First-principles data

r2SCANh run on ordered Cs0.5K0.5ClO4 in R-3m, no. 166 finished: E_form = -0.73 eV per atom
r²SCAN run on Co5Ni3Al18 intermetallic in Cm, no. 8 finished: E_form = -0.46 eV per atom
HSEsol run on ZnBa2O2Cl2 in C2/m, no. 12 finished: E_form = -2.44 eV per atom
PBEsol run on Ba4SI3 in P2/c, no. 13 finished: E_form = -1.59 eV per atom
r²SCAN run on Ta2Fe3Ge in R-3m finished: E_form = -0.23 eV per atom
r²SCAN run on zinc orthotitanate (Zn2TiO4) in Imma, no. 74 finished: E_form = -2.34 eV per atom; vs experimental value: Zn2TiO4 (alloy, Fd-3m): formation enthalpy = -1652 kJ/mol, or -2.446 eV/atom (298.15 K, critical compilation of thermochemical measurements)
r2SCAN+rVV10 run on SnIn4Sb2Se in I-42m, no. 121 finished: E_form = -0.24 eV per atom
r2SCAN+rVV10 run on In2Sb2C4N2H16S7 in C2/c, no. 15 finished: E_form = -0.33 eV per atom
r²SCAN run on B2 cesium chloride finished: E_form = -2.24 eV per atom; vs experimental value: formation enthalpy = -442.9 kJ/mol (compiled standard enthalpy)
HSE06 run on indium titanate (In2TiO5) in Pnma, no. 62 finished: E_form = -2.21 eV per atom
HSE06+D3 run on SiAs2Te4 in R-3m finished: E_form = 0.05 eV per atom
HSE06 run on CuAu2AsO4 in P1 finished: E_form = -0.48 eV per atom